crystal, space group, system, method, remark, result, experiment
In5P4As, I-4m2, "+1.5% biaxial strain in the (001) plane, other dimensions held", DFT-r2SCAN, -, "hole effective mass m_h* harmonically averaged over directions 0.122 m_e; E_strain 5.088 meV atom⁻¹; average in-plane normal stress (+ tensile, − compressive) 2.055 GPa", -
ordered Sn₀.₂₅Ge₀.₂₅Si₀.₅O₂, Cmm2, -, DFT-PBEsol, -, effective mass of electrons 0.31 m_e, -
ordered SbAsSe₁.₅Te₁.₅, Pm, "uniaxially strained by +2.4% along [100], zero transverse strain", HSE06@PBE, -, calculated minimum vertical band gap 0.674 eV, -
TaAs₂, I4/mmm, in the WAs₂ lattice, DFT (LDA), -, DOS within ~0.2 eV of E_F 0.700 states/eV per atom, -
ordered CdS₀.₅Te₀.₅, R3m, at a pressure of 1 GPa, Stillinger-Weber (force field), -, volume 28.5 Å³/atom, -
α-Sc, -, ε_biax = +2.25% in the (101̄0) plane, MACE-MPA-0 (machine-learned potential), -, volume 25.1 Å³/atom, unstrained Sc (P63/mmc): volume = 24.81 Å³/atom (diffraction)
Co₃NiCu, R3m, uniaxial strain ∥ [0001]: +0.8%, DFT-PBE, -, total magnetic moment per atom 1.10 μ_B/atom, -
Li3In, Fm-3m, -, SevenNet-0 (machine-learned potential), -, volume 18.4 Å³/atom, -
MnCoPt2, Pmmm, -, MACE-MPA-0 (machine-learned potential), -, volume 14.1 Å³/atom, -
m-Li₂ZrO₃, -, "+1% biaxial strain in (001), no Poisson relaxation", RPBE, -, effective mass of electrons 0.79 m_e, -
PdCo2Si3, P4mm, -, SevenNet-l3i5 (machine-learned potential), doubtful: it relaxed to a cell whose proportions differ from the given one's by over 8%; without LO-TO splitting, top zone-centre optical mode 439 cm-1, -
SnGe3O8, P2, -, DFT-PBEsol, -, volume 9.9 Å³/atom, -